| crystal | symmetry | system | expt. | method | cell volume per atom [Å³/atom] |
|---|---|---|---|---|---|
| SrCuN | P4/mmm | NM calculation | SrCuN (Pnma): volume = 17.92 Å³/atom (diffraction) | r2SCAN | 17.7 |
| ScNiZn$_3$Bi$_4$ | R3m | - | - | r2SCAN+rVV10 | 23.6 |